DFT results

Ruddlesden-Popper Sr2TiO4 [I4/mmm]
functional: G0W0 with the Bethe-Salpeter equation (from r2SCAN)
G0W0-BSE energy of the first direct exciton: 3.84 eV
S$_1$ exciton binding energy on the G₀W₀ band structure: 0.46 eV

Y$_5$Mo$_2$O$_{12}$ [C2/m]
functional: PBE
average volume per atom: 13 Å3/atom
experimental value: volume 13.10 Å³/atom (diffraction)

IrAgPb [Pnma]
functional: r2SCAN
magnetic moment per atom: 0.0 μB/atom

FeCoSi [Imm2]
functional: r2SCAN
average volume per atom: 11 Å3/atom

BiLi2Rb [Fm-3m]
functional: r2SCAN+rVV10
theoretical density: 4.86 g/cm3
ΔE vs. competing phases: 118 meV per atom
energy of cohesion: 2.13 eV atom⁻¹

U$_7$N$_6$Te$_4$ [I4/mmm]
functional: PBE
largest atomic magnetic moment: 2.99 μB
μ_0M_s: 0.54 T
magnitude of the spin polarisation P at the Fermi energy: 98 %
energy by which FM order is favored over the best competing order: 23 meV per magnetic atom

CuScMo$_2$O$_8$ [C2/m], temperature: 1200
functional: PET-MAD corrected by r2SCAN, by heating in classical dynamics
first structural phase transition temperature (change in average-structure symmetry, MD with a DFT-corrected MLIP): 112 K

Co$_3$O$_3$(PO$_4$) [R3m]
functional: r2SCAN+U
calculated E$_g$ (direct): 1.64 eV

Rh$_3$Al$_4$ [R$\bar{3}$]
functional: a learned potential, on a structure that the potential relaxed and DFT didn't
V$_{MLIP}$ (MLIP-relaxed geometry, not DFT-relaxed): 13.37 Å3/atom
energy of formation ΔE$_f$ from a machine-learned interatomic potential at the geometry optimized with that potential rather than DFT: -0.935 eV atom⁻¹
machine-learned force field energy above the hull of competing phases (MLFF-optimised geometry, not optimised by DFT): 80 meV per atom

FeCr$_2$Se$_4$ [Fd$\bar{3}$m]
functional: r2SCAN
average volume per atom: 21 Å3/atom

Ce3Ni2B2N3 [I4/mmm]
functional: r2SCAN
theoretical density: 7.71 g/cm3
ΔE vs. competing phases: -6 meV per atom
energy of cohesion: 6.03 eV atom⁻¹
total DOS at the Fermi energy: 0.60 per eV per atom

Zr3FeSb5 [P63/mcm]
functional: r2SCAN
calculated band gap: 0.0 eV

MnPtO2 [C2/m]
functional: r2SCAN
magnetic moment per atom: 0.0 μB/atom

KWSbO6 [C2]
functional: r2SCAN
formation energy per atom: -2.0 eV atom⁻¹

clinopyroxene FeMgSi2O6 [C2/c]
functional: r2SCAN+U
theoretical density: 3.66 g/cm3

CuMgO2 [Pmma]
functional: r2SCAN
calculated E$_g$ (direct): 0.65 eV